Computed values

At the PET-MAD-S 1.6 (machine-learned potential) level, LaYAl₂O₆ in R32 shows an average volume per atom of 10.5 Å³/atom.
At the PET-OMat-S (machine-learned potential) level, TaNbN₂ in C2/m shows an average volume per atom of 11.0 Å³/atom.
When MnCo2Si (Fm-3m) is measured, the volume is 11.09 Å³/atom (diffraction). At the PBEsol level, Heusler MnCo2Si in Fm-3m shows an average volume per atom of 10.7 Å³/atom.
At the MACE-MPA-0 (machine-learned potential) level, MgSiAs₂ in Pna2₁ shows an average volume per atom of 24.3 Å³/atom.
According to MACE-MPA-0 (machine-learned potential), LaTi2SbO6 in Cm has an average volume per atom of 13.1 Å³/atom.
Experiment gives Pb2TeO5 (Cc) a volume of 14.62 Å³/atom (diffraction). At the LAK level, Pb2TeO5 in C2/m shows an average volume per atom of 18.0 Å³/atom.
In the lab, AlCu (C2/m) shows a volume of 14.03 Å³/atom (diffraction). According to CHGNet 0.3.0 (machine-learned potential), AlCu in R3̄m has an average volume per atom of 14.0 Å³/atom.
At the PET-OMat-S (machine-learned potential) level, NbSiC₂ in R3m shows an average volume per atom of 12.5 Å³/atom.
In experiments on unstrained SrBi2O6 (P-31m), the volume is 15.77 Å³/atom (diffraction). At the BLYP level, SrBi₂O₆ in P3̄1m (-3% uniaxial strain along [0001]) shows an average volume per atom of 17.5 Å³/atom.
According to vdW-DF-cx, AuCuSn₈ in C222 (-1.6% uniaxial strain along [010]) has an average volume per atom of 24.9 Å³/atom.
According to PBEsol, HfRhGe in P6̄2m (-1% biaxial strain in the (0001) plane) has an average volume per atom of 16.0 Å³/atom.
Experimentally, TiRh (P4/mmm) has a volume of 14.60 Å³/atom (diffraction). At the LDA level, B2 TiRh shows an average volume per atom of 14.2 Å³/atom.